MnP-type nickel monosilicide (No. 62), +1% uniaxial strain along [100] | r2SCAN | longest distance from Ni to its first shell of neighbours: 2.683 Å | mean transverse strain: -0.313 %
Zn3HgW2O8 (No. 1), -2.4% uniaxial strain along [001] | PBEsol | energy relative to the unstrained cell: 1.522 meV/atom | uniaxial stress, positive in tension: -1.456 GPa
Pd2AgZn (No. 225) | GAM | formation energy: -0.34 eV per atom
V3As (No. 223), on the lattice of V3P | r2SCAN | mean distance to the nearest neighbour: 2.368 Å | mean distance from the As site to its 12 nearest neighbours: 2.571 Å
barium metatitanate (No. 148) | LDA | calculated smallest direct gap: 3.508 eV [experiment: BaTiO3 (P4mm): smallest direct gap = 3.05 eV (298 K, optical absorption)]
NaLi2Ce3S6 (No. 12) | HSE06 | net magnetic moment: 0.25 μB per atom
phosphorus(III) iodide (No. 2) | rVV10 (remark: without LO-TO splitting) | highest zone-center phonon frequency: 287 cm⁻¹
VPd7 (No. 139), -1% uniaxial strain along [110] | HSE06 | density of states within about 0.2 eV of the Fermi level: 0.425 states/eV per atom | energy relative to the unstrained cell: 0.933 meV/atom | uniaxial stress, positive in tension: -2.272 GPa
PdIn2SnBi (P3m1) | SG4 | volume: 25.3 Å³ per atom
Ta2GaC (No. 160) | PBEsol | bulk modulus: 212 GPa
Bi3SbP4S4 (P1) | PET-MAD-S 1.6+D3(BJ) (machine-learned potential) | volume: 26.8 Å³ per atom
InGa3Al2P6 (P3m1) | HSE06 | calculated smallest direct gap: 1.893 eV
Pd3Co2CuIn6 (R-3) | r2SCAN (remark: without LO-TO splitting) | highest zone-center phonon frequency: 212 cm⁻¹
TaNb3As2P2 (Cm), -3.6% biaxial strain in the (001) plane, other dimensions held | PBEsol | lowest optical phonon at the zone centre (negative if imaginary): 143.3 cm⁻¹
chromium(III) phosphide (No. 109) | PBEsol | lowest optical phonon at the zone centre (negative if imaginary): 188.4 cm⁻¹
La4Rh4PbSi3 (No. 107), on the lattice of Y4Rh4PbSi3 | PBEsol | lowest optical phonon at the zone centre (negative if imaginary): 73.13 cm⁻¹
SbAlSe3 (No. 160) | r2SCAN+D3(BJ) | formation energy: -0.58 eV per atom
Mg2VI6 (No. 162) | rVV10 | volume: 33.8 Å³ per atom
Sc2Ni2Si (No. 71), -0.75% biaxial strain in the (001) plane | PBEsol | volume: 14.9 Å³ per atom
WNi2 (No. 191) | PBEsol (remark: without LO-TO splitting) | highest zone-center phonon frequency: 329 cm⁻¹
ordered AlP0.625Sb0.375 (No. 6), +1.5% biaxial strain in the (010) plane | r2SCAN (remark: without LO-TO splitting) | highest zone-center phonon frequency: 436 cm⁻¹
Al2BN2P (No. 44) | PET-OMat-S (machine-learned potential) | elastic Debye temperature: 838.5 K
SnPbSi2Te6 (No. 149) | rVV10 | volume: 33.2 Å³ per atom
BaCd2P2 (P-3m1) | r2SCAN-L | calculated smallest direct gap: 1.073 eV [experiment: band gap = 1.51 eV (extrapolated with Varshni's formula, for 0 K, by photoluminescence)]
Y5LuN6 (No. 12) | r2SCAN | hole mass (harmonic mean over directions): 0.380 m_e
dititanium nitride (No. 164), on the lattice of Hf2N | WC | density of states within about 0.2 eV of the Fermi level: 1.015 states/eV per atom | mean Fermi velocity: 1.985 10⁵ m/s
Hf2ZrGa3Al6 (Fmmm), at 2 GPa | r2SCAN | longest distance from Al to its first shell of neighbours: 2.970 Å | change in volume: -1.685 %
SrAg3Si2 (No. 191) | HSE06 | calculated band gap: 0.00 eV
ordered Sn0.5Ge0.25Si0.25 (No. 8) | PBEsol | lowest optical phonon at the zone centre (negative if imaginary): 38.80 cm⁻¹ | electron-phonon coupling constant λ: 0.708 | electrons' mean free path at 300 K: 7.933 nm
Ga2S2Se (No. 109) | PBEsol | formation energy: -0.65 eV per atom
H2InBr5 (No. 1), on the lattice of H2GaBr5 | HSE06+D3(BJ) (remark: without LO-TO splitting) | highest zone-center phonon frequency: 2440 cm⁻¹
SrOs2O6 (No. 162) | PBEsol (remark: doubtful: so small a gap may close between the k-points) | calculated band gap: 0.04 eV